DFT results

lithium niobate-type FeTiO<sub>3</sub>, +1.6% uniaxial strain along [0001] / PET-OMat-S (machine-learned potential) / V/N: 11.0 Å^3/atom; vs measured: unstrained FeTiO3 (R-3): volume 10.53 Å³/atom (diffraction)
Ni<sub>2</sub>CoB<sub>3</sub> [Amm2], +3% biaxial strain in the (001) plane / GGA-PBEsol / D(E) averaged from about 0.4 eV below to about 0.4 eV above E<sub>F</sub>: 0.425 states/eV per atom
Nb4CN3 [Pmn21] / GGA-PBEsol / D(E) averaged from about 0.4 eV below to about 0.4 eV above E<sub>F</sub>: 0.320 states/eV per atom
VPtS2Se2 [P2/m] / LDA / magnetic moment: 0.19 μB per atom
ordered InP<sub>0.875</sub>As<sub>0.125</sub> [Cm] / r²SCAN / shortest bond length from P to its first coordination sphere: 2.550 Å / first-shell P bond distance (max.): 2.567 Å
MoW<sub>2</sub>C<sub>3</sub> [P-6m2], +1% uniaxial strain along [11-20] / PET-OMat-S (machine-learned potential) / strain energy: 1.752 meV/atom / stress along the uniaxial loading direction (positive for tension): 5.517 GPa
ZnMg<sub>3</sub>SSe<sub>3</sub> [R3m] / PET-OMat-S (machine-learned potential) / bulk elastic modulus: 49 GPa
ZnPtF6 [R-3], on the lattice of NiPtF6 / GGA-PBE / bulk elastic modulus: 42 GPa
AuAgSe [Fddd] / PET-OMAD-S (machine-learned potential) (remark: without LO-TO splitting) / ω<sub>max</sub>(Γ): 236 1/cm
CuMg<sub>3</sub>O<sub>4</sub> [P2/m] / HSE06 / magnetic moment: 0.12 μB per atom
β-LiAg [Pm-3m] / GGA-PBE / D(E) averaged from about 0.2 eV below to about 0.2 eV above E<sub>F</sub>: 0.296 states/eV per atom / average v<sub>F</sub>: 10.11 10⁵ m/s / polycrystalline shear modulus in the Voigt-Reuss-Hill approximation: 12.64 GPa / VRH Young's modulus: 34.52 GPa / C<sub>11</sub>: 46.41 GPa / C<sub>12</sub>: 40.91 GPa
Zn<sub>3</sub>Hg<sub>3</sub>S<sub>5</sub>Se [P3m1], +1% biaxial strain in the (0001) plane / MACE-MPA-0+D3(BJ) (machine-learned potential) / strain energy: 1.365 meV/atom / half-trace of the in-plane stress tensor (compression negative): 0.932 GPa
GaP, -1% biaxial strain in the (110) plane / GGA-PBEsol / mass density: 4.226 g/cm³ / ⟨d<sub>NN</sub>⟩: 2.337 Å / shortest bond length from Ga to its first coordination sphere: 2.337 Å / first-shell Ga bond distance (max.): 2.348 Å / out-of-plane strain normal to (110): 0.573 %; vs measured: unstrained GaP (F-43m): density 4.14 g/cm³
Bi2SeTe2, sheet / r²SCAN (remark: doubtful) / EA: 4.87 eV
CdNiMn<sub>2</sub> [P4/mmm], on the lattice of Mn2NiAg / GGA-PBE / magnetic moment: 2.00 μB per atom
La2Se2HI [Pmm2], -1% biaxial strain in the (100) plane / GGA-PBEsol / first-shell La bond distance (max.): 2.404 Å / out-of-plane strain normal to (100): 0.410 %
PtCu<sub>4</sub>Co<sub>3</sub> [P3m1], +0.8% biaxial strain in the (0001) plane / EAM (force field) / strain energy: 1.311 meV/atom / half-trace of the in-plane stress tensor (compression negative): 2.181 GPa
ordered Ge<sub>0.75</sub>Si<sub>0.25</sub>O<sub>2</sub> [C2/m] / HSE06@PBE / computed minimum vertical band gap: 4.289 eV
zircon-type VBiO<sub>4</sub>, at 6 GPa / GGA-PBEsol / computed minimum vertical band gap: 2.263 eV
alpha-TiO [C2/m] / r²SCAN / D(E) averaged from about 0.2 eV below to about 0.2 eV above E<sub>F</sub>: 0.345 states/eV per atom
CuPt [P4/mmm] / GGA-PBE / lowest zone-centre optic mode frequency (negative when imaginary): 138.2 1/cm
NiCo<sub>2</sub>Pt [P3m1], -1.6% uniaxial strain along [1-100] / EAM (force field) / V/N: 11.8 Å^3/atom
2H-CuGaO2 [P63/mmc] / RPBE / computed minimum vertical band gap: 1.870 eV; vs measured: CuGaO2 (Pna21): band gap 1.47 eV (powder, diffuse reflectance absorption edge)
LiBSiS4 [I-4] / SevenNet-l3i5 (machine-learned potential) / bulk elastic modulus: 43 GPa
PHF<sub>2</sub> [P2<sub>1</sub>2<sub>1</sub>2<sub>1</sub>], -0.75% biaxial strain in the (001) plane / r2SCAN+D3(BJ) / V/N: 12.0 Å^3/atom
MgSeO<sub>4</sub> [Cmcm], on the lattice of MgSO4 / GGA-PBEsol (remark: without LO-TO splitting) / ω<sub>max</sub>(Γ): 962 1/cm
TiMoSi [P-62m] / RPBE / D(E) averaged from about 0.2 eV below to about 0.2 eV above E<sub>F</sub>: 0.972 states/eV per atom
Mg2ZnO3 [P-3m1], -1.2% biaxial strain in the (0001) plane / GGA-PBE / effective mass of electrons: 0.33 m_e
PdPtS2 [R3m] / optB88-vdW (remark: without LO-TO splitting) / ω<sub>max</sub>(Γ): 297 1/cm
ordered Cd<sub>0.75</sub>Zn<sub>0.25</sub>Se [Cm] / PET-MAD-S 1.6 (machine-learned potential) / bulk elastic modulus: 50 GPa
NiPd [P-3m1], -2% biaxial strain in the (0001) plane / r²SCAN / D(E) averaged from about 0.2 eV below to about 0.2 eV above E<sub>F</sub>: 1.572 states/eV per atom / average v<sub>F</sub>: 2.539 10⁵ m/s / spin polarisation near the Fermi level: -74.79 % / maximum local spin moment: 0.891 μ_B
Sn<sub>2</sub>Ge<sub>5</sub>Si<sub>5</sub> [P1] / GFN1-xTB (tight binding) / bulk elastic modulus: 71 GPa